1. cubic HfO2 [Fm-3m]: r2SCAN mean atomic volume 10.8 Å3/atom; vs experiment: volume = 11.15 Å³/atom (diffraction)
2. orthorhombic niobium rhenium silicide (NbReSi2) [No. 55]: r2SCAN mean atomic volume 14.7 Å3/atom
3. Zr2Tl [P63/mmc]: r2SCAN mean atomic volume 22.6 Å3/atom
4. NaHf2TaN4 [R-3m]: r2SCAN mean atomic volume 12.0 Å3/atom
5. monoclinic CdNaO12P3Tl2 [No. 15]: r²SCAN+rVV10 mean atomic volume 13.1 Å3/atom
6. Pd4AsSe7 [P21]: r2SCAN mean atomic volume 20.9 Å3/atom
7. tetragonal intermetallic TiV2W4Tl [No. 139]: r2SCAN mean atomic volume 16.6 Å3/atom
8. triclinic BCd15Cu8In8PS31 [No. 1]: r²SCANh mean atomic volume 22.6 Å3/atom
9. Ru8Al16H [Pmm2], no spin: r2SCAN mean atomic volume 13.3 Å3/atom
10. tetragonal thorium telluride (Th3Te) [No. 129]: r2SCAN mean atomic volume 32.1 Å3/atom
11. rhombohedral bismuth arsenide (BiAs) [No. 146], spin-unpolarized: r²SCAN+rVV10 mean atomic volume 30.0 Å3/atom
12. orthorhombic intermetallic Nb4Al [No. 69]: r2SCAN mean atomic volume 17.6 Å3/atom
13. rhombohedral O6Ra2TeZn [No. 166]: r2SCAN mean atomic volume 14.8 Å3/atom
14. orthorhombic Cd2Li3O6Sb [No. 70]: r2SCAN mean atomic volume 10.9 Å3/atom
15. Y9Al [Cmmm]: r2SCAN mean atomic volume 31.5 Å3/atom
16. B2 CoZr, spin-unpolarized: r²SCAN+rVV10 mean atomic volume 15.7 Å3/atom; vs experiment: CoZr (Pm-3m): volume = 16.29 Å³/atom (diffraction)